Task: estimate the HSE06 result for GeTi3O8 (space group P312) (uniaxial [0001] strain of -3%).
Answer: calculated energy gap 5.24 eV

Q: What does rSCAN give for Pt2NbZr (space group Amm2)?
A: The calculated energy gap is 0.00 eV.

Q: What does LDA (VWN) give for Ti5C2N3 (space group R-3m)?
A: The calculated energy gap is 0.00 eV.

Task: estimate the revPBE result for Zr2SrBaO6 (space group P4/mmm).
Answer: calculated energy gap 3.32 eV

Task: estimate the HSE06 result for TiMoS3Se (space group P3m1).
Answer: calculated energy gap 0.00 eV

Q: What does vdW-DF-cx give for ZrPb2GeO6 (space group Amm2) (ordering with Amm2 symmetry, 50% of pairs unlike)?
A: The calculated energy gap is 2.06 eV.

Q: What does HSE06@PBE give for Sn2PbCaO6 (space group P4/mmm) (at a pressure of 20 GPa)?
A: The calculated energy gap is 4.82 eV.

Q: What does PBE give for Al2PBi (space group R-3m) ((0001) biaxial strain, ε = +1.2%)?
A: The calculated energy gap is 0.00 eV.

Task: estimate the PBEsol result for Ag2NiSn (space group Fm-3m) (on the lattice of Cu2NiSn).
Answer: calculated energy gap 0.00 eV

Task: estimate the LAK result for MoNb2ZrN4 (space group Cm).
Answer: calculated energy gap 0.00 eV

Task: estimate the LDA result for Sn5SeTe4 (space group C2/m) (with the lattice vectors of Pb5SeTe4).
Answer: calculated energy gap 0.18 eV

Task: estimate the PBE0 result for InScCdO4 (space group R3m) (uniaxial [0001] strain of -1.5%).
Answer: calculated energy gap 3.32 eV

Q: What does LDA give for VWHfC2 (space group R3m)?
A: The calculated energy gap is 0.00 eV.

Q: What does TASK give for Al2B2N2AsP (space group P-6m2) (+2.4% shear strain between [11-20] and [0001])?
A: The calculated energy gap is 0.39 eV.

Experimentally, unstrained Li2W2O7 (P-1) has a band gap of 4.03 eV (powder, UV-Vis diffuse reflectance).
Task: estimate the optB88-vdW result for lithium ditungstate (Li2W2O7) (space group P-1) ((001) biaxial strain, ε = +2%).
Answer: calculated energy gap 3.55 eV

Experiment gives CaC6 (R-3m) a band gap of 0 eV (a metal, no gap).
Q: What does MS2 give for CaC6 (space group Pm-3m)?
A: The calculated energy gap is 0.00 eV.

Task: estimate the PBEsol result for WHfLi2O6 (space group R3).
Answer: calculated energy gap 2.93 eV

Q: What does LDA give for VTaO5 (space group I4mm) (remark: doubtful: the gap is so narrow that the bands may be crossed or inverted)?
A: The calculated energy gap is 0.09 eV.

Q: What does PBE0@PBE give for a sheet of PbCl2?
A: The calculated energy gap is 4.72 eV.

Q: What does HSE06 give for Cr2CN (space group P4/mmm)?
A: The calculated energy gap is 0.00 eV.

Task: estimate the PBEsol result for HfZrPb2O6 (space group P4mm) ((001) biaxial strain, ε = -0.5%).
Answer: calculated energy gap 2.13 eV

Experimentally, Ba2In2O5 (Ima2) has an optical gap of 2.94 eV (at an unstated temperature, by diffuse reflectance spectroscopy, on a polycrystal).
Q: What does HSE06@PBE give for brownmillerite barium indium oxide (uniaxial [100] strain of -1.5%)?
A: The calculated energy gap is 2.32 eV.

Q: What does HSE06@PBE give for KAlF4 (space group Cmmm)?
A: The calculated energy gap is 8.97 eV.

Measurements on AlGaO3 (alloy, R-3c) find a band gap of 6.45 eV (film, XPS energy-loss onset).
Q: What does BLYP give for AlGaO3 (space group R32) (ordering with R32 symmetry, 75% of pairs unlike)?
A: The calculated energy gap is 4.11 eV.